* BaPdO3 (barium palladium oxide) (space group No. 186): PBEsol GH 28.21 GPa, VRH-averaged elastic modulus E 74.65 GPa, C11 120.6 GPa, C12 43.47 GPa, C13 28.70 GPa, C33 198.3 GPa
* TaTiSi2 (tantalum titanium silicide) (space group No. 31): PBEsol ΘD (elastic) 490.6 K
* MgSc3Pd2 (space group P4/mmm): PBEsol bulk modulus K 80 GPa
* Nb-Ta-Cr compound NbTaCr (space group No. 74): r2SCAN mean density of states in a window of roughly ±0.2 eV centred on EF 0.491 states/eV per atom
* anatase TiO2 (space group I41/amd), +1.5% shear strain between [001] and [100]: r2SCAN orientationally averaged electronic relative permittivity εr,∞ 6.014, directionally averaged long-wavelength refractive index 2.452 [measured: unstrained TiO2 (anatase, I41/amd): electronic permittivity = 6.25 (at 600 nm), refractive index = 2.6 (at 589 nm, natural mineral)]
* LiMn3S4F2 (space group No. 164), -2% uniaxial strain along [11-20]: LDA net spin moment 1.18 Bohr magnetons per atom
* Nb2ZnGa5 (space group Cmmm): PBEsol lowest optical phonon frequency at Γ (imaginary shown as negative) 75.88 cm⁻¹
* IrAlO4 (iridium aluminum oxide) (space group No. 109): SevenNet-l3i5 (machine-learned potential) bulk modulus K 241 GPa
* rock-salt BaO (space group Fm-3m), +1.5% shear strain between [001] and [110]: PBEsol computed band gap 1.83 eV [measured: unstrained BaO (Fm-3m): band gap = 3.9 eV]
* Na2HfWO6 (space group R-3): PBEsol C11 240.9 GPa, C12 76.38 GPa, C13 84.09 GPa, C33 227.1 GPa, C44 -0.32 GPa
* In2Al2P3As (space group No. 160), +1% uniaxial strain along [0001]: HSE06 computed lowest direct bandgap 1.673 eV
* BaSr2CoSi2O8 (space group No. 164): PBEsol (remark: without LO-TO splitting) highest-frequency Γ mode without LO–TO splitting 992 cm⁻¹
* ordered Si0.5Ge0.5 (space group No. 146), at 7.5 GPa: GFN1-xTB (tight binding) mean density of states in a window of roughly ±0.2 eV centred on EF 0.127 states/eV per atom
* Hf-Zn-Ga compound Hf2ZnGa (space group No. 225): PET-MAD-S 1.6 (machine-learned potential) lowest optical phonon frequency at Γ (imaginary shown as negative) 134.1 cm⁻¹
* Cs4Cd2SnSi (cesium cadmium tin silicide) (space group No. 38): r2SCAN formation energy from the elements -0.19 eV atom⁻¹
* CsKZn2P2 (cesium potassium zinc phosphide) (space group No. 164): PBEsol bulk modulus K 40 GPa
* Sr5CaAg4Zn2 (space group C2/m), at 8 GPa: mBEEF mean density of states in a window of roughly ±0.4 eV centred on EF 0.671 states/eV per atom
* Cd5SSeTe3 (space group No. 160), +1.6% uniaxial strain along [0001]: PBEsol (remark: without LO-TO splitting) highest-frequency Γ mode without LO–TO splitting 262 cm⁻¹
* Mg3Cd2ZnS6 (magnesium cadmium zinc sulfide) (space group No. 115): r2SCAN formation energy from the elements -1.26 eV atom⁻¹
* BaGa2H6 (barium gallium hydride) (space group No. 160): RS-DDH+SOC computed band gap 4.34 eV
* Au3Zn (space group P4/mmm): PET-OMAD-S (machine-learned potential) V/N 16.1 A^3/atom [measured: Au3Zn (Cmce): volume = 16.26 Å³/atom (diffraction)]
* AlBNP (space group No. 26), +3% biaxial strain in the (001) plane: r2SCAN unit cell dimension a 3.320 Å, unit-cell parameter b 5.885 Å, c-axis lattice parameter 4.929 Å, theoretical density 2.855 g/cc, nearest-neighbor distance averaged over all atoms 1.797 Å, minimum first-shell distance around P 2.080 Å
* gallium antimonate (space group No. 14): r2SCAN theoretical density 6.536 g/cc, nearest-neighbor distance averaged over all atoms 1.967 Å, unit cell dimension a 5.515 Å, unit-cell parameter b 4.626 Å, c-axis lattice parameter 5.553 Å, β (conventional cell) 113.6 degrees [measured: GaSbO4 (rutile, P42/mnm): density = 6.54 g/cm³]
* Ir-In compound IrIn (space group No. 221): r2SCAN mean density of states in a window of roughly ±0.4 eV centred on EF 0.508 states/eV per atom, Γ-point frequency of the computational cell's topmost phonon branch 197.0 cm⁻¹